TaCu₂ (space group I4/mmm) by r²SCAN -> bulk modulus B0 180 GPa
Ag₂ZnSiSe₂Te₂ (space group C2) by GGA-PBEsol -> bulk modulus B0 54 GPa
NaBaTiBiO₆ (space group F-43m) by MACE-MPA-0 (machine-learned potential) -> bulk modulus B0 127 GPa
gamma''-iron mononitride by r²SCAN -> bulk modulus B0 297 GPa; vs experimental value: FeN (P63/mmc): bulk modulus = 185 GPa (single crystal, single-crystal synchrotron XRD in a diamond anvil cell)
V₃C₂ (space group Cmcm) by GGA-PBEsol -> bulk modulus B0 295 GPa
Pd₆BiTe₂ (space group I4mm) by PET-MAD-S 1.6 (machine-learned potential) -> bulk modulus B0 93 GPa
Ni₂AgS₄ (space group Fd-3m) by SevenNet-0 (machine-learned potential) -> bulk modulus B0 95 GPa
TiMo₂ (space group Fd-3m) by EAM (force field) -> bulk modulus B0 161 GPa